Compound & Space group & Case & Method & Remark & Result & experimental value \\
\hline
Pb₂GeSn & P6̄m2, #187 & - & r²SCAN & - & calculated electronic band gap 0.0 eV & - \\
CoFe & Pm3̄m, #221 & P = 6 GPa & PBE & - & average DOS within approximately ±0.2 eV of the Fermi level 0.730 states/eV per atom; electron spin polarization in an energy window around E_F -64.16 %; max. atomic spin moment m_s 2.706 μB & CoFe (Pm-3m) at ambient pressure: ordered moment 2.9 μB (for Fe, ordered alloy, neutron diffraction and magnetometer) \\
AuCuIn2O4 & C2/m & -0.8% uniaxial strain along [100] & MACE-MPA-0+D3(BJ) (machine-learned potential) & - & atomic volume 15 A^3/atom & - \\
V₂Al₃C₄ & P6₃/mmc, #194 & - & PBE & - & max. atomic spin moment m_s 0.000 μB & - \\
La3Ni2B2N3 & I4/mmm & -1.2% biaxial strain in the (001) plane & r²SCAN & - & out-of-plane strain ε_⊥ for the (001) orientation 1.148 % & - \\
Cs₂RbF₃ & I4/mmm, #139 & +2.4% equibiaxial strain in (110), other strain components zero & PBE0@PBE & - & calculated electronic band gap 7.7 eV & - \\
CO₂ & P6₂22, #180 & - & PBEsol+D3 & - & atomic volume 8 A^3/atom & CO2 (Pa-3): volume 14.82 Å³/atom (150 K, diffraction) \\
TiTaGe2 & R-3m & - & PBE & - & enthalpy of formation -0.2 eV atom⁻¹ & - \\
InGaS₂ & P6̄m2, #187 & [0001] axis strained uniaxially by -2.4% & PBE+D3(BJ) & - & atomic volume 23 A^3/atom & - \\
Al₂O₃ & P4̄m2, #115 & - & SevenNet-l3i5 (machine-learned potential) & without LO-TO splitting & maximum zone-center phonon frequency (no LO-TO splitting) 832 cm-1 & Al2O3 (corundum, R-3c): highest zone-centre phonon 751 cm⁻¹ (ceramic, Raman backscattering) \\
MgZr & P6̄m2, #187 & - & PBE & - & average DOS within approximately ±0.2 eV of the Fermi level 0.654 states/eV per atom & - \\
Li₂TaNbO₆ & R3, #146 & (0001) in-plane biaxial strain of +1.2% & HSE06@PBE & - & calculated electronic band gap 5.4 eV & - \\